Formula; Symmetry; experimental value; Functional; Result
TiPrN₂; Pmmn; -; DFT-r2SCAN; "rigidity modulus 96.6 GPa; elastic modulus 245 GPa"
Fe2TiO5; C2/c; Fe2TiO5 (pseudobrookite, Cmcm): formation enthalpy = -1753.5 kJ/mol (298 K); r2SCAN+U; ΔHf -2.27 eV per atom
Ga₂Ti₆N; P3̄m1; -; DFT-r2SCAN; ΔHf -0.78 eV per atom
inverse Heusler Fe2CoSi; F-43m; saturation moment per atom = 1.248 μB (inverse Heusler Xa (Hg2CuTi type)); DFT-PBEsol; "largest site-resolved magnetic moment 2.59 μB; magnetisation μ0M 1.34 T; unsigned degree of spin polarisation at EF 62 %; energy change from FM to the most stable non-FM ordering 120 meV per magnetic atom"